- orthorhombic CsTlSnCl5Br (Imm2): DFT-HSE06 calculated band gap 3.6 eV
- cubic Si3As4 (Fd-3m): DFT-HSE06 calculated band gap 0.0 eV
- hexagonal Sc3Y2GaN6 (P-6m2): DFT (LDA) calculated band gap 1.1 eV
- trigonal CaBiAsO6 (P312), biaxially strained by +0.5% in the (11-20) plane: WC calculated band gap 1.8 eV
- monoclinic LaO2 (C2/m): DFT-HSE06 calculated band gap 5.5 eV
- rhombohedral BaPbF6 (R-3m): DFT-HSE06 calculated band gap 5.3 eV
- Ba4MgAl (P4/mmm), on the lattice of Ba4MgIn: HISS calculated band gap 0.0 eV
- orthorhombic Ba4ZrSnO8 (Cmmm): SOGGA11-X calculated band gap 7.0 eV
- rhombohedral NaAgF6 (R-3), +2% strain applied along the [1-100] axis: DFT-HSE06 calculated band gap 3.6 eV
- orthorhombic La2Mn2O3Te2 (Immm): DFT-r2SCAN calculated band gap 1.1 eV
- rhombohedral Cd3MgSTe3 (R3m): DFT-HSE06 calculated band gap 1.3 eV
- YCuSnS3 (Ama2): DFT-HSE06 calculated band gap 2.0 eV
- 3R-TaS2, -2% strain applied along the [0001] axis: HSE06+D3(BJ) calculated band gap 0.0 eV
- CaFe2Si2 (I4/mmm): DFT-HSE06 calculated band gap 0.0 eV
- tetragonal Mo4WRu3 (I4/mmm), cell parameters taken from Ta4WRu3: DFT-PBEsol calculated band gap 0.0 eV
- rhombohedral Al4C3 (R-3m), -1.5% biaxial strain in the (11-20) plane: r2SCAN+rVV10 calculated band gap 1.4 eV [measured: unstrained Al4C3 (R-3m): band gap 2.3 eV (single crystal, optical absorption)]
- monoclinic LiAlSe2O8 (C2/m): r2SCANh calculated band gap 4.9 eV
- stannite-type Cu2ZnSnSe4, -1.6% strain applied along the [110] axis: HISS calculated band gap 1.2 eV [measured: unstrained Cu2ZnSnSe4 (tetragonal, I-4): band gap 1.0 eV]
- tetragonal WCo2Cu (I4/mmm), cell parameters taken from WRh2Cu: HISS calculated band gap 0.0 eV
- monoclinic GaNbO4 (C2/m): DFT-HSE06 calculated band gap 5.2 eV
- trigonal Hg3Zn3S4Se2 (P3m1): TASK calculated band gap 1.3 eV
- Ba2AlIn3Se4Te4 (Pm): r2SCAN+D3(BJ)-ATM calculated band gap 1.9 eV
- trigonal Mg2Hg4STe5 (P3m1): DFT-PBEsol calculated band gap 0.0 eV
- cubic Ag3NbS4 (P-43m): rMGGAC calculated band gap 2.0 eV
- orthorhombic AuCu2Ag (Pmmm): HSE12s+SOC calculated band gap 0.0 eV
- tetragonal MgTl2SiTe4 (I-42m), +3% strain applied along the [100] axis: DFT-HSE06 calculated band gap 1.2 eV
- orthorhombic HfTi2N2 (Immm), under 7.5 GPa pressure: DFT-PBEsol calculated band gap 0.0 eV
- tetragonal HfIr2Zn (P4/mmm): DFT-HSE06 calculated band gap 0.0 eV
- tetragonal WPtCu (I4mm): r2SCAN+rVV10 calculated band gap 0.0 eV
- tetragonal Rh4Ni (I4/m), under 10 GPa pressure: DFT-HSE06 calculated band gap 0.0 eV
- wurtsalt ZnZrN2 (P3m1), biaxially strained by -1.5% in the (0001) plane: HSEsol calculated band gap 3.0 eV
- monoclinic ordered Si0.5Ge0.5O2 (Cc), (001) in-plane biaxial strain of +1.6%, no out-of-plane cell relaxation: r2SCAN0 calculated band gap 7.8 eV